DFT results

Formula	Space group	System	Method	Remark	Result	observed
IrAgZnGa	F-43m	on the lattice of IrRhZnGa	SCAN+rVV10	-	density of states within about 0.2 eV of the Fermi level 0.319 states/eV per atom; mean Fermi velocity 9.300 10⁵ m/s	-
Hf5Hg4Al	P4/mmm	on the lattice of Hf5Zn4Al	PBEsol+SOC	-	computed band gap 0.00 eV	-
Sc12AlSn3	P4/mmm	-	DFT (PBEsol)	-	computed band gap 0.00 eV	-
hcp Cu	P63/mmc	-	HSE03	-	density of states within about 0.2 eV of the Fermi level 0.251 states/eV per atom; mean Fermi velocity 12.76 10⁵ m/s	-
Ge2Bi2Te5	-	2D sheet	hybrid DFT (HSE06)	-	computed smallest direct gap 1.282 eV	-
2H-NbSe2	P63/mmc	+1.5% uniaxial strain along [1-100]	rVV10	-	volume 23.2 Å³/atom	unstrained NbSe2 (P63/mmc): volume 21.44 Å³/atom (diffraction)
Cr2NiSn3	Cmmm	-	PET-OMat-S (machine-learned potential)	-	formation energy 0.09 eV/atom	-
C8H12N4	P-1	-	rVV10	doubtful	hole mass (harmonic mean over directions) 7.384 m_e	-
Na2SrMnP2O8	P-3m1	-	HLE16	-	net magnetic moment 0.36 μB/atom	-
HfZr2PtSe8	P2/m	-	SCAN+rVV10	-	volume 24.2 Å³/atom	-
K2PdS2	Pbam	-	DFT (PBEsol)	-	hole mass (harmonic mean over directions) 1.260 m_e; shear modulus (Hill average) 16.34 GPa; Young's modulus (Hill average) 42.52 GPa; energy relative to the Immm structure 25.81 meV/atom; Poisson's ratio (Hill average) 0.301	-
CoNi5	P-62m	+1% biaxial strain in the (0001) plane	DFT (r2SCAN)	-	net magnetic moment 0.91 μB/atom	-
MnFe2Ni	P4/mmm	-0.8% biaxial strain in the (001) plane	DFT (PBEsol)	doubtful	lattice constant a 2.423 Å; lattice constant c 7.091 Å; density 8.989 g/cm³; mean distance to the nearest neighbour 2.423 Å; shortest distance from Fe to its first shell of neighbours 2.423 Å; longest distance from Fe to its first shell of neighbours 2.482 Å	-
IrSn	R-3m	-	HSEsol	-	density of states within about 0.2 eV of the Fermi level 0.364 states/eV per atom; mean Fermi velocity 7.857 10⁵ m/s	-
AgH2OCl	Pmma	+2% biaxial strain in the (001) plane	r2SCAN+D4	-	mean electron effective mass 0.38 m_e	-
Sr3Mg4La	P4/mmm	-	DFT (r2SCAN)	-	volume 35.3 Å³/atom	-
MgMoIr2	P4/mmm	-	hybrid DFT (HSE06)	-	lowest optical phonon at the zone centre (negative if imaginary) 109.4 cm⁻¹	-
Bi3As5Te6	Pm	+2% biaxial strain in the (001) plane	DFT (r2SCAN)	-	energy relative to the unstrained cell 4.725 meV/atom; mean in-plane stress, positive in tension 1.238 GPa	-
CdHfF6	P3	-	DFT (PBEsol)	-	volume 16.6 Å³/atom	-
ZrTaSe2Te2	P-3m1	-	DFT (LDA)	-	density of states within about 0.2 eV of the Fermi level 0.485 states/eV per atom	-
NiAs-type aluminum arsenide	P63/mmc	-2% biaxial strain in the (0001) plane	DFT (r2SCAN)	doubtful	energy relative to the unstrained cell 7.133 meV/atom	-
MnFe8Pd3	Pmmm	-	WC	-	net magnetic moment 2.18 μB/atom	-
Sr2CuGa	R3m	-	DFT (r2SCAN)	-	density of states within about 0.2 eV of the Fermi level 0.756 states/eV per atom; mean Fermi velocity 3.312 10⁵ m/s	-
Ag2CoAu9	C2/m	-	hybrid DFT (HSE06)	-	density of states within about 0.4 eV of the Fermi level 0.234 states/eV per atom; spin polarisation near the Fermi level -6.20 %; largest spin moment on one atom 2.099 μB	-
CuHg2InS4	Pmn21	-	DFT (PBEsol)	without LO-TO splitting	highest zone-center phonon frequency 315 cm-1	-
TiMn4In	F-43m	-	PET-OMat-S (machine-learned potential)	-	formation energy -0.09 eV/atom	-
CoGeOS	P4/nmm	-	r2SCAN+rVV10	-	volume 16.8 Å³/atom	-
Au2SiSe3	Cmc21	-	DFT (PBEsol)	-	mean electron effective mass 0.31 m_e	-
La2Y4Au4ZnAgIn6	Imm2	-	DFT (r2SCAN)	-	density of states within about 0.4 eV of the Fermi level 0.442 states/eV per atom	-
MnZrO3	R3c	+1.5% biaxial strain in the (0001) plane	LDA+U	-	largest spin moment on one atom 4.109 μB	-
YNiAlGa	Cmc21	-	SCAN	doubtful: it includes the strain energy of another functional's geometry	formation energy -0.76 eV/atom	-
MgHfO3 (magnesium hafnate)	P4mm	-	SevenNet-0 (machine-learned potential)	-	lowest optical phonon at the zone centre (negative if imaginary) 58.70 cm⁻¹	-